DFT results

formula; space group; case; theory; remark; result; experiment
TiTa2NbAl12; Pmmm; neutral Al-on-Ta antisite, 32-atom cell, from the pure elements; PET-OMAD-S (machine-learned potential); -; E_form 1.8 eV; -
BaPbTi2O6; I4mm; -; rSCAN; -; theoretical bandgap energy 2.5 eV; -
ordered Ta₀.₅Nb₀.₅Se₄; P422; -; PBE+SOC; -; theoretical bandgap energy 0.0 eV; -
ordered Sb₂Se₁.₅Te₁.₅; Pm; -; MACE-MPA-0+D3(BJ) (machine-learned potential); -; cell volume per atom 29 Å^3/atom; -
ordered RuP₀.₅Sb₀.₅; Pmn2₁; (100) surface, d_slab = 4.7 Å; r²SCAN; -; theoretical bandgap energy 0.0 eV; -
rutile germania; -; -; HSE; -; "theoretical largest energy gap near the Fermi level 3.538 eV; theoretical occupied-unoccupied gap 3.538 eV"; band gap = 4.6 eV (rutile, single crystal, spectroscopic ellipsometry)
Sn₂Si₃C₂Ge₃; P1; neutral V(Si) defect (site 3 of 3), 30-atom simulation cell, with respect to the elemental phases; GGA-PBE; -; E_form -0.6 eV; -
MoGeSi; I4mm; (110) surface, d_slab = 6.9 Å; MACE-MPA-0 (machine-learned potential); -; E_surf 1.6 J m-2; -
cadmium selenide; -; (10-10)-cut slab, ~11 Å thick, outermost Se replaced by Te; BLYP; -; electron affinity (EA) 4.1 eV; -
TiSi3C4; P3m1; (11-20) surface, 4.7 Å film; DFT-LDA; -; vacuum work function 4.9 eV; -
RuIn₃; P4₂/mnm; -; GGA-PBE; -; theoretical bandgap energy 0.3 eV; -
Hf₂TaSi₉C₁₂; P31m; -; GGA-PBE; -; theoretical bandgap energy 0.0 eV; -
HfTaC₂; P4/mmm; (110) surface, d_slab = 9.0 Å; GGA-PBEsol; -; theoretical bandgap energy 0.0 eV; -
ordered Ge₀.₅Si₀.₅O₂; C222₁; (110) surface, d_slab = 10.0 Å; HSE06@PBE; -; theoretical bandgap energy 5.5 eV; -
rock salt sodium hydride; -; -; r²SCAN; -; cell volume per atom 14 Å^3/atom; volume = 14.53 Å³/atom (diffraction)
CdHgSeTe; P3m1; -; PET-OMat-S (machine-learned potential); without LO-TO splitting; ω_max(Γ) 161 cm^-1; -